Computed values

According to r2SCAN+rVV10, Co2Pt2Cu3 (I4mm) has a magnetization M of 0.6 μ_B/atom.

At the MACE-MPA-0 (machine-learned potential) level, Tl2MnGeTe4 (I-42m) shows a Hill shear modulus of 8.46 GPa, an E_VRH of 22.31 GPa, a νH of 0.319, a speed of sound (longitudinal, polycrystalline) of 2.196 km s⁻¹, an aggregate shear-wave velocity VS of 1.133 km s⁻¹ and a ΘD (elastic) of 117.8 K.

According to LDA+SOC, TaV2Si6 (#21) (under 5 GPa pressure) has a D(E) averaged from about 0.2 eV below to about 0.2 eV above EF of 0.478 states/eV per atom.

According to DFT-PBEsol, MnNi5Fe2 (#139) ((001)-plane biaxial strain: -1%) has an a of 3.473 Å, a length of lattice vector c of 14.22 Å, a density of 8.909 g/cm3, a mean nearest-neighbour distance of 2.456 Å, a shortest bond length from Ni to its first coordination sphere of 2.456 Å and a maximum distance from Ni to its first-shell neighbors of 2.496 Å.

At the DFT-PBEsol level, CuSnSb (#216) shows a Hill shear modulus of 15.75 GPa, an E_VRH of 44.13 GPa, a single-crystal elastic constant C11 of 129.8 GPa, a single-crystal elastic constant C12 of 46.89 GPa, a single-crystal elastic constant C44 of 7.11 GPa and a νH of 0.401.

At the DFT-PBEsol level, TiV2C2 (#71) shows a volume of 11 Å³/atom.

According to DFT (LDA), HfV2SnS8 (#10) (remark: doubtful: it includes the strain energy of another functional's geometry) has a formation energy per atom of -1.0 eV atom⁻¹.

At the DFT-r2SCAN level, Mo3C2 (#127) (constrained to the Mo3B2 lattice) shows a D(E) averaged from about 0.2 eV below to about 0.2 eV above EF of 0.749 states/eV per atom.

According to PET-OMat-S (machine-learned potential), NbRhAuZn (I-4m2) (remark: without LO-TO splitting) has an ω_max(Γ) of 194 cm-1.

According to HSE06+D3, carbon ditelluride (#60) has a theoretical electronic band gap of 1.6 eV.

At the DFT-HSE06 level, CsRbLa2O4 (P-6m2) (-3% uniaxial strain along [1-100], other dimensions held) shows a theoretical electronic band gap of 4.4 eV.

According to PET-OMat-S (machine-learned potential), CuNiPt2 (#2) has a volume of 14 Å³/atom.

According to PET-OMat-S (machine-learned potential), ScPtCuGa (#216) has a B0 of 127 GPa.

At the vdW-DF-cx level, WAs (#62) shows a D(E) averaged from about 0.2 eV below to about 0.2 eV above EF of 0.483 states/eV per atom.

According to rev-vdW-DF2, Pt3ZrTeSe7 (#156) (uniaxially strained by -1.5% along [11-20]) has a volume of 22 Å³/atom.

According to DFT-HSE06, Ba2Bi2O5 (#14) has a theoretical smallest direct gap of 3.016 eV and a median photon energy hν for optical transitions of 7.404 eV.

According to optPBE-vdW, Ta2V4FeIr (#6) (uniaxially strained by +0.5% along [010]) has a theoretical electronic band gap of 0.0 eV.

According to HSE06@PBE, a sheet of In3GaTe4 (-0.75% uniaxial strain along a shortest lattice vector) has an IP of 5.7 eV.

According to PET-OMat-S (machine-learned potential), Mg3LiAg2 (#123) has a formation energy per atom of -0.2 eV atom⁻¹.

At the rev-vdW-DF2 level, MoSn2S4Se2 (#12) ((001)-plane biaxial strain: -1%) shows a volume of 22 Å³/atom.

According to PBEsol+DMFT, Cr4FeCoAl6 (#38) (remark: not the ground state) has a largest screened d-shell local moment in the paramagnetic phase of 2.787 μB and a largest instantaneous d-electron local moment of 3.159 μB.

At the mBEEF level, InGaAs2 (Cmmm) (on the lattice of InGaSb2) (remark: doubtful: a control may not isolate what it is meant to, or may not be quite as described) shows a D(E) averaged from about 0.2 eV below to about 0.2 eV above EF of 0.547 states/eV per atom.

At the WC level, Ni5Co2SiGe3 (P3m1) shows a D(E) averaged from about 0.4 eV below to about 0.4 eV above EF of 0.667 states/eV per atom.

At the PBE0@PBE level, RbO4Cl (#137) shows a theoretical electronic band gap of 8.4 eV.

At the DFT-r2SCAN level, Y2C3N6 (#12) ((001)-plane biaxial strain: -1.2%) shows a maximum distance from C to its first-shell neighbors of 1.242 Å and a lattice strain perpendicular to the (001) planes of 0.435 %.

According to DFT-r2SCAN, NbRh4Al (#216) has a volume of 15 Å³/atom.

At the DFT-PBEsol level, Ti3Ge (#223) shows a softest optical mode frequency at q = 0 (negative if unstable) of 135.7 cm-1.

At the r2SCAN+rVV10 level, ZrMo2SnS8 (#10) (under 4 GPa pressure) shows an a of 5.921 Å, a lattice parameter b of 3.428 Å, a length of lattice vector c of 11.12 Å, a density of 4.842 g/cm3 and a mean nearest-neighbour distance of 2.472 Å.

Measurements on C7H5Br2NO2 (P-1) find a = 4.259, b = 8.674, c = 12.083 Å (single crystal, 293 K, single-crystal X-ray diffraction, on the paper's own axes). According to r2SCAN+D3(BJ), C7H5Br2NO2 (#2) has an a of 4.284 Å, a lattice parameter b of 8.678 Å, a length of lattice vector c of 11.73 Å, a density of 2.393 g/cm3, a mean nearest-neighbour distance of 1.238 Å and a shortest bond length from Br to its first coordination sphere of 1.892 Å.

According to DFT (LDA), HfSe3 (P21/m) (-2% biaxial strain in the (001) plane) has a D(E) averaged from about 0.2 eV below to about 0.2 eV above EF of 0.119 states/eV per atom.

At the DFT-HSE06 level, TbPtC2 (Amm2) (+2% uniaxial strain along [100]) shows a D(E) averaged from about 0.2 eV below to about 0.2 eV above EF of 0.193 states/eV per atom, a spin polarization near the Fermi level of 14.25 % and a maximum atom-resolved spin moment of 6.032 μB.

According to DFT (LDA), YSc2SiC (P4/mmm) has a D(E) averaged from about 0.2 eV below to about 0.2 eV above EF of 0.466 states/eV per atom.